1. monoclinic CaBiSbO₄ (C2/m): r²SCAN unit cell dimension a 11.15 Å, lattice constant b 3.539 Å, unit cell dimension c 13.07 Å, mass per unit volume 6.142 g/cc, mean NN distance 2.131 Å, cell angle beta (conventional cell) 114.3 °
2. Ru2Ir2Co5Pt (C2/m): PBEsol unit cell dimension a 8.417 Å, lattice constant b 2.617 Å, unit cell dimension c 11.41 Å, mass per unit volume 14.49 g/cc, mean NN distance 2.550 Å, cell angle beta (conventional cell) 101.0 °
3. chalcopyrite CuGaS2 (I-42d), Zn substituting for Ga, 1 in 8: r²SCAN unit cell dimension a 5.304 Å, unit cell dimension c 10.57 Å, mean distance between the dopant and its 4 nearest neighbours 2.318 Å, atomic volume change ΔΩ/Ω0 -0.033 %
4. YScPd (P31m), Ta substituting for Sc, 1 in 9: r²SCAN unit cell dimension a 7.050 Å, unit cell dimension c 4.757 Å, mean distance between the dopant and its 12 nearest neighbours 3.136 Å, atomic volume change ΔΩ/Ω0 -1.038 %
5. tetragonal ZrS (zirconium monosulfide) (P4/nmm), Mg_Zr center, with 5% magnesium: r²SCAN unit cell dimension a 3.609 Å, unit cell dimension c 5.539 Å, mean distance between the dopant and its 6 nearest neighbours 2.565 Å, atomic volume change ΔΩ/Ω0 0.187 %
6. trigonal La₃Pt₉AlB₂ (P3̄m1): r²SCAN unit cell dimension a 5.829 Å, unit cell dimension c 9.232 Å
7. CaLa2HfO6 (R3): HSE06 unit cell dimension a 5.904 Å, unit cell dimension c 14.81 Å
8. cubic TaW₇ (Pm3̄), Mn_W center (14-fold site), with 7.14% manganese: r²SCAN unit cell dimension a 5.050 Å, mean distance between the dopant and its 14 nearest neighbours 2.921 Å, atomic volume change ΔΩ/Ω0 -1.796 %
9. monoclinic Ga₂Al₅SiP₂Sb₆ (Cm), dopant pair: middle: r²SCAN unit cell dimension a 13.73 Å, lattice constant b 16.79 Å, unit cell dimension c 10.06 Å, shortest Si–Si distance 4.327 Å
10. monoclinic MgHgZn₄Te₆ (Cm), Al_Zn center (site 1 of 4), with 12.5% aluminum: r²SCAN unit cell dimension a 16.56 Å, lattice constant b 4.403 Å, unit cell dimension c 10.55 Å, mean distance between the dopant and its 4 nearest neighbours 2.651 Å, atomic volume change ΔΩ/Ω0 1.331 %
11. triclinic Ba₂LaRuO₆ (P1̄), Hf_La center, on 1 of 4 sublattice sites: r²SCAN (remark: not the ground state) unit cell dimension a 5.999 Å, lattice constant b 5.978 Å, unit cell dimension c 5.997 Å, mean distance between the dopant and its 6 nearest neighbours 2.118 Å, atomic volume change ΔΩ/Ω0 -3.011 %
12. cubic zinc sulfide, Ta_Zn center, on 1 of 27 sublattice sites: r²SCAN unit cell dimension a 5.407 Å, mean distance between the dopant and its 4 nearest neighbours 2.413 Å, atomic volume change ΔΩ/Ω0 0.990 %
13. orthorhombic CsGaP (Immm): r²SCAN unit cell dimension a 3.840 Å, lattice constant b 9.672 Å, unit cell dimension c 10.70 Å, mass per unit volume 3.903 g/cc, mean NN distance 2.755 Å, shortest nearest-neighbor distance 2.301 Å
14. rhombohedral Cu₇In₆ (R3̄m), Hg_In center (16-fold site), on 1 of 24 sublattice sites: r²SCAN unit cell dimension a 5.236 Å, unit cell dimension c 27.08 Å, mean distance between the dopant and its 16 nearest neighbours 3.040 Å, atomic volume change ΔΩ/Ω0 -0.058 %
15. CoS2Cl2 (C2/m), Se substituting for S (3-fold site), 1 in 12: r²SCAN unit cell dimension a 5.879 Å, lattice constant b 10.18 Å, unit cell dimension c 7.480 Å, mean distance between the dopant and its 3 nearest neighbours 2.282 Å, atomic volume change ΔΩ/Ω0 1.368 %
16. β-TaNO (P2₁/c), Al_Ta center, on 1 of 8 sublattice sites: HSE06 unit cell dimension a 5.016 Å, lattice constant b 4.897 Å, unit cell dimension c 5.247 Å, mean distance between the dopant and its 7 nearest neighbours 2.034 Å, atomic volume change ΔΩ/Ω0 -0.153 %
17. rhombohedral VAl₂B₂O₇ (R32), W_V center, on 1 of 4 sublattice sites: r²SCAN unit cell dimension a 4.655 Å, unit cell dimension c 23.05 Å, mean distance between the dopant and its 6 nearest neighbours 2.224 Å, atomic volume change ΔΩ/Ω0 0.275 %
18. orthorhombic V₃Ru₅ (Pbam), Mo_V center (8-fold site), on 1 of 12 sublattice sites: r²SCAN unit cell dimension a 5.217 Å, lattice constant b 10.09 Å, unit cell dimension c 4.125 Å, mean distance between the dopant and its 8 nearest neighbours 2.549 Å, atomic volume change ΔΩ/Ω0 0.887 %
19. CaCuAs (P-6m2): r²SCAN unit cell dimension a 4.104 Å, unit cell dimension c 4.144 Å
20. tetragonal Sc₄TiAl₃ (P4/mmm), Lu_Sc center, on 1 of 16 sublattice sites: r²SCAN unit cell dimension a 4.828 Å, unit cell dimension c 6.853 Å, mean distance between the dopant and its 8 nearest neighbours 2.998 Å, atomic volume change ΔΩ/Ω0 0.609 %
21. monoclinic Ti₂ZrMoSe₈ (C2/m): r²SCAN+rVV10 unit cell dimension a 12.31 Å, lattice constant b 7.161 Å, unit cell dimension c 6.200 Å, mass per unit volume 5.557 g/cc, mean NN distance 2.568 Å, cell angle beta (conventional cell) 90.23 °
22. monoclinic SnGeSTe (Pm): r²SCAN+rVV10 unit cell dimension a 4.693 Å, lattice constant b 4.025 Å, unit cell dimension c 11.24 Å, mass per unit volume 5.490 g/cc, mean NN distance 2.631 Å, cell angle beta (conventional cell) 90.86 °
23. tetragonal Y₄Ni₃Bi₈ (P4̄m2): r²SCAN unit cell dimension a 4.507 Å, unit cell dimension c 18.81 Å
24. tetragonal SrCaCr₂O₈ (I4̄m2): HSE06 unit cell dimension a 7.423 Å, unit cell dimension c 6.386 Å, mass per unit volume 3.395 g/cc, mean NN distance 1.771 Å, shortest nearest-neighbor distance 1.624 Å
25. RhCu₄Al₅, film, in (110) orientation,, ~9 Å thick ({310} of the parent cubic lattice): PBEsol unit cell dimension a 2.994 Å, lattice constant b 9.291 Å, mean NN distance 2.501 Å, distance between the outermost atomic planes 8.239 Å
26. PrNi2In (Pmma): PBEsol unit cell dimension a 5.100 Å, lattice constant b 4.011 Å, unit cell dimension c 6.938 Å, mass per unit volume 8.730 g/cc, mean NN distance 2.562 Å, mean nearest-neighbour (NN) distance of praseodymium for a coordination number of 13 3.079 Å [experimental value: a = 5.214, b = 4.107, c = 7.127 Å (single crystal, 295 K, single-crystal X-ray diffraction, on the paper's own axes)]
27. tetragonal In₃Ga₂N₅ (I4̄m2), Cd_In center (site 2 of 2), on 1 of 15 sublattice sites: r²SCAN unit cell dimension a 3.372 Å, unit cell dimension c 24.29 Å, mean distance between the dopant and its 4 nearest neighbours 2.220 Å, atomic volume change ΔΩ/Ω0 0.129 %
28. Fe7Al4Ge6 (Im-3m), Sn substituting for Al, 1 in 8: PBEsol unit cell dimension a 7.660 Å, mean distance between the dopant and its 12 nearest neighbours 2.774 Å, atomic volume change ΔΩ/Ω0 1.345 %
29. orthorhombic LiLaGe₂ (Pnma): r²SCAN unit cell dimension a 7.910 Å, lattice constant b 4.013 Å, unit cell dimension c 10.91 Å, mass per unit volume 5.584 g/cc, mean NN distance 2.708 Å, shortest nearest-neighbor distance 2.532 Å [experimental value: a = 7.84 Å (single crystal, 200 K, single-crystal X-ray diffraction, on the paper's own axes)]
30. monoclinic Ni₃Se₄O₁₀Cl₂ (C2/m), Sb_Se center, on 1 of 8 sublattice sites: r²SCAN (remark: not the ground state) unit cell dimension a 7.334 Å, lattice constant b 13.83 Å, unit cell dimension c 5.714 Å, mean distance between the dopant and its 3 nearest neighbours 1.925 Å, atomic volume change ΔΩ/Ω0 0.837 %
31. orthorhombic In₂Al₃PSb₄ (Imm2), As_Sb center (site 2 of 4), on 1 of 20 sublattice sites: r²SCAN unit cell dimension a 4.349 Å, lattice constant b 4.352 Å, unit cell dimension c 30.90 Å, mean distance between the dopant and its 4 nearest neighbours 2.573 Å, atomic volume change ΔΩ/Ω0 -0.924 %
32. orthorhombic Cr₂CuN (Pmmn): PBEsol unit cell dimension a 2.653 Å, lattice constant b 3.810 Å, unit cell dimension c 7.837 Å, mass per unit volume 7.611 g/cc, mean NN distance 2.041 Å, mean nearest-neighbour (NN) distance of nitrogen for a coordination number of 6 1.935 Å